First-principles data

alpha-GeTe (at 0.5 GPa) was studied in TPSS, where its volume equals 26 Å³ per atom. Experimentally, GeTe (Fm-3m) at ambient pressure has a volume of 26.81 Å³/atom (diffraction).
Within r²SCAN+rVV10, Ba1 Ca1 Fe1 O5 Sr1 (space group Imm2, no. 44) (remark: doubtful: it includes the strain energy of another functional's geometry) is found to have a formation energy of -2.7 eV per atom.